Simulation summary

RbAuI$_{3}$ in C2/m; DFT-LDA; volume 36.5 Å³/atom; vs observed: volume = 40.85 Å³/atom (295 K, diffraction)